DFT results

When the neutral Nb vacancy (V_Nb) in triclinic BaNb2O8Sn in P-1 (36 atoms/cell) is calculated with r2SCAN (remark: doubtful), the calculated widest gap near the Fermi level is 2.270 eV.

We ran HSE06 on neutral Sn on the Pb site (Sn_Pb) (site 1 of 2) in orthorhombic Pb3S4Sn in Pmn2_1 (32 atoms/cell) and found that its calculated widest gap near the Fermi level is 1.229 eV and its calculated gap between filled and empty levels is 1.229 eV.

We ran HSE06 on a Cr-for-Zn substitution (Cr_Zn) in wurtzite SZn in P6_3mc (doped with 5.56% chromium) and found that its calculated widest gap near the Fermi level is 1.098 eV, its calculated gap between filled and empty levels is 1.095 eV, its net spin moment of the cell is 4 μB and its largest spin moment on one atom is 3.604 μB. Measurements on undoped SZn (2H, P63mc) find a band gap of 3.91 eV (2 K, gap at Gamma).

When P substituting for O (site 1 of 4) in Mg7ZnO8 in Pmmm (1 in 16) is calculated with MS-PBEl, the calculated widest gap near the Fermi level is 1.843 eV and the calculated gap between filled and empty levels is 0.000 eV.

When a neutral Cr interstitial in K3CrH6 in Fm-3m (40-atom cell) is calculated with HSE06 (remark: doubtful), the calculated widest gap near the Fermi level is 0.890 eV.

When Cd7S2Te5 in R3m is calculated with HSE06, the calculated widest gap near the Fermi level is 0.979 eV and the calculated gap between filled and empty levels is 0.979 eV.

We ran PBEsol+D3(BJ) on the neutral Be vacancy (V_Be) in trigonal BeCdSSe in P3m1 (36 atoms/cell) and found that its calculated widest gap near the Fermi level is 1.299 eV and its calculated gap between filled and empty levels is 0.000 eV.

We ran TM on triclinic Ge6SbSi9 in P1 (middle impurity pair) and found that its calculated widest gap near the Fermi level is 0.231 eV and its calculated gap between filled and empty levels is 0.000 eV.

We ran rVV10 on a neutral Ga vacancy (site 1 of 4) in Ga4TeS3 in P3m1 (32-atom cell) (remark: doubtful) and found that its calculated widest gap near the Fermi level is 0.257 eV.

We ran HSE06 on Bi substituting for Mg in Mg2Cd3Se2Te3 in I-4m2 (1 in 6) and found that its calculated widest gap near the Fermi level is 0.886 eV, its calculated gap between filled and empty levels is 0.368 eV, its net spin moment of the cell is 1 μB and its largest spin moment on one atom is 0.358 μB.

We ran DD-RSH-CAM on an Ag-for-Zn substitution (Ag_Zn) in rhombohedral F6ReZn in R-3 (substituted fraction x = 1/4) and found that its calculated widest gap near the Fermi level is 4.745 eV, its calculated gap between filled and empty levels is 0.000 eV, its net spin moment of the cell is 11 μB and its largest spin moment on one atom is 1.912 μB.

When the neutral Sc vacancy (V_Sc) in tetragonal ordered Sc0.2Al0.8N in I-4m2 (50 atoms/cell) is calculated with HSE06, the calculated widest gap near the Fermi level is 1.447 eV, the calculated gap between filled and empty levels is 1.108 eV, the net spin moment of the cell is 3 μB and the largest spin moment on one atom is 0.544 μB. In experiments on Sc0.2Al0.8N (alloy, P63mc), the band gap is 5.0 eV (film, absorption edge from spectroscopic ellipsometry).

When cubic H6PtRb2 in Fm-3m is calculated with DSH, the calculated widest gap near the Fermi level is 6.758 eV and the calculated gap between filled and empty levels is 6.758 eV.

We ran DD-r²SCANH on orthorhombic CSi in Amm2 and found that its calculated widest gap near the Fermi level is 1.128 eV and its calculated gap between filled and empty levels is 1.128 eV. When CSi (phase not stated) is measured, the band gap is 3.25 eV.

We ran r2SCAN on a Ga-for-Ta substitution (Ga_Ta) in β-NOTa (substituted fraction x = 1/8) and found that its calculated widest gap near the Fermi level is 1.121 eV and its calculated gap between filled and empty levels is 0.117 eV. Measurements on undoped NOTa (P21/c) find a band gap of 2.4 eV.

When a Co-for-Ni substitution (Co_Ni) in tetragonal MgNi2Sb2Ti in I-42d (substituted fraction x = 1/8) is calculated with BEEF-vdW, the calculated widest gap near the Fermi level is 0.411 eV and the calculated gap between filled and empty levels is 0.000 eV. Experiment gives undoped MgNi2Sb2Ti (alloy, F-43m) a band gap of 0.22 eV (thermal activation of electrical conductivity).

We ran HSE06 on Te substituting for Cl in Cs2CaCl2I2 in I4/mmm (1 in 10) and found that its calculated widest gap near the Fermi level is 3.022 eV, its calculated gap between filled and empty levels is 1.445 eV, its net spin moment of the cell is 1 μB and its largest spin moment on one atom is 0.598 μB.

When N substituting for O (3-fold site) in M-type GdTaO4 in C2/c (1 in 16) is calculated with PBE0 (remark: doubtful), the calculated widest gap near the Fermi level is 3.130 eV.

When chalcostibite CuS2Sb is calculated with DD-RSH-CAM, the calculated widest gap near the Fermi level is 1.740 eV and the calculated gap between filled and empty levels is 1.740 eV. Experiment gives it a band gap of 1.5 eV (approximate).

When Si substituting for P (next to 3 Al and 1 In) in InAl3P2As2 in P1 (1 in 12) is calculated with HSE06, the calculated widest gap near the Fermi level is 1.593 eV and the calculated gap between filled and empty levels is 0.000 eV.

We ran HSE06 on the neutral O interstitial (O_i) in monoclinic ordered Sc0.4Ga0.4Al0.2N in C2/m (30 atoms/cell) and found that its calculated widest gap near the Fermi level is 2.715 eV and its calculated gap between filled and empty levels is 2.715 eV.

We ran PBEsol on a S-for-O substitution (S_O) (site 3 of 4) in orthorhombic AlLa3O6 in Cmc2_1 (substituted fraction x = 1/24) and found that its calculated widest gap near the Fermi level is 3.857 eV and its calculated gap between filled and empty levels is 3.857 eV.

We ran HSE06 on an I-for-Se substitution (I_Se) in tetragonal Cs4CuKO2Se in P4/mmm (substituted fraction x = 1/4) and found that its calculated widest gap near the Fermi level is 1.485 eV and its largest spin moment on one atom is 0.039 μB.

When neutral interstitial In (In_i) in hexagonal AlInS3 in P6_3/mmc (30 atoms/cell) is calculated with HSE06, the calculated widest gap near the Fermi level is 0.758 eV and the calculated gap between filled and empty levels is 0.000 eV.

We ran HSE06 on NaSrLaBr6 in P3 and found that its calculated widest gap near the Fermi level is 5.100 eV and its calculated gap between filled and empty levels is 5.100 eV.

We ran MN12-SX on orthorhombic Se in P2_12_12_1 and found that its calculated widest gap near the Fermi level is 2.253 eV and its calculated gap between filled and empty levels is 2.253 eV. Measurements on Se (trigonal) find a band gap of 1.8 eV (300 K, direct).

When a neutral Sb-on-Al antisite (site 3 of 6) in Al6AsSb5 in Cm (48-atom cell) is calculated with r²SCAN+D4, the calculated widest gap near the Fermi level is 0.561 eV and the calculated gap between filled and empty levels is 0.373 eV.

When a Zn-for-Al substitution (Zn_Al) (site 2 of 2) in trigonal AlAs3Ga2 in P3m1 (substituted fraction x = 1/6) is calculated with optB88-vdW, the calculated widest gap near the Fermi level is 0.290 eV and the calculated gap between filled and empty levels is 0.000 eV.

We ran HSE12 on Ga3PAsSb in P3m1 and found that its calculated widest gap near the Fermi level is 0.630 eV and its calculated gap between filled and empty levels is 0.630 eV.

We ran B3LYP on neutral Al on the Ga site (Al_Ga) (next to 1 As and 3 P) in rhombohedral ordered Ga0.375Al0.625P0.5As0.5 in R3m (48 atoms/cell) and found that its calculated widest gap near the Fermi level is 2.322 eV and its calculated gap between filled and empty levels is 2.322 eV.

When neutral N on the C site (N_C) (site 1 of 2) in triclinic C4K3N4O2Re in P-1 (28 atoms/cell) is calculated with HSE06, the calculated widest gap near the Fermi level is 2.071 eV, the calculated gap between filled and empty levels is 1.748 eV and the net spin moment of the cell is 1 μB.

When the neutral Pb vacancy (V_Pb) (next to 3 S and 3 Se) in monoclinic Mg2Pb3S4Se in C2/m (30 atoms/cell) is calculated with HSE06, the calculated widest gap near the Fermi level is 1.210 eV and the calculated gap between filled and empty levels is 0.000 eV.